DFT results

As measured, GdPb3 (Pm-3m) has a volume of 28.13 Å³/atom (diffraction).
Task: estimate the SevenNet-l3i5 (machine-learned potential) result for the Gd-Pb compound GdPb3 (space group R-3m).
Answer: V/N 29.7 Å^3/atom

Task: estimate the optB88-vdW result for H2HgF4 (space group C2/m) (at 3 GPa).
Answer: V/N 10.5 Å^3/atom